Calculated properties

Calculations on AgIMg2O6 (R3) (R3 ordering, 88% unlike pairs) with DFT-r2SCAN (remark: doubtful) yield a formation energy from the elements of -1.48 eV per atom.
With DFT-HSE06, we obtain for Co4Fe3Ni (P-4m2) (at 6 GPa) a computed band gap Eg of 0.00 eV.
Calculations on As3In4N (P3m1) ([0001] axis strained uniaxially by +3%) with DFT-HSE06 yield a computed band gap Eg of 0.00 eV.
With TASK, we obtain for CoNi2Sn (P4/mmm) (on the lattice of RhNi2Sn) a mean density of states in a window of roughly ±0.2 eV centred on EF of 0.719 states/eV per atom, an avg. Fermi velocity vF of 3.384 10⁵ m/s, a spin polarization around the Fermi energy of -33.91 % and a largest atomic spin magnetic moment of 1.972 Bohr magnetons.
Calculations on cubic BaFeO3 (Pm-3m) (+1.2% uniaxial strain along [111]) with optPBE-vdW yield a mean density of states in a window of roughly ±0.2 eV centred on EF of 0.251 states/eV per atom, a spin polarization around the Fermi energy of -20.83 %, a largest atomic spin magnetic moment of 2.858 Bohr magnetons, a strain-induced change in total energy of 1.380 meV per atom and a uniaxial tensile stress (negative in compression) of 3.085 GPa.
Calculations on AISe (Pmn21) with DFT-HSE06 yield a mean density of states in a window of roughly ±0.4 eV centred on EF of 0.036 states/eV per atom.
Calculations on Mg2CdSnSe4 (Pmm2) with DFT (LDA) (remark: doubtful: it includes the strain energy of another functional's geometry) yield a formation energy from the elements of -0.82 eV per atom.
With PET-OMAD-S+D3(BJ) (machine-learned potential), we obtain for C6H4F4Br2P2 (P-1) (at 3 GPa) an average volume per atom of 12.5 Å³/atom.
With rVV10, we obtain for C6H2Br4 (P21/c) (lattice parameters set to C6H2Cl4 values) a conduction-band effective mass of 1.75 mₑ.
With M06-SX, we obtain for AuSbS2 (Pnma) an energy at which optical absorption first reaches 10 per micrometre of 2.309 eV, a 589 nm reflectivity of 37.28 %, an index of refraction n for 589 nm light of 4.129, a k at 589 nm of 0.163, an index of refraction n for 193 nm light of 2.004 and a k at 193 nm of 1.975.
Calculations on lithium orthophosphate (Pnma) (+1% (010) biaxial strain) with DFT-r2SCAN yield a computed smallest direct gap of 6.608 eV. Experiment gives unstrained Li3PO4 (Pnma) an optical gap of 8.37 eV (single crystal, 78 K, optical absorption edge at K = 100 cm-1).
Calculations on CdGaN3Si (Cc) with DD-r2SCANH yield a computed band gap Eg of 3.35 eV.